PBEsol run on ordered LaAl1.5In0.5 (No. 25), -1% biaxial strain parallel to (001) finished: atomic volume = 24.0 Å3/atom
PET-MAD-S 1.6 (machine-learned potential) run on AlTaO4 (No. 36) (remark: doubtful: it relaxed to a cell whose proportions differ from the given one's by over 8%) finished: atomic volume = 11.2 Å3/atom [lab value: AlTaO4 (C2/m): volume 11.73 Å³/atom (diffraction)]
PET-OMat-S (machine-learned potential) run on ordered ZnS0.5Se0.5 (No. 156) finished: atomic volume = 21.9 Å3/atom
PBEsol run on YSc2N3 (No. 71) finished: atomic volume = 12.3 Å3/atom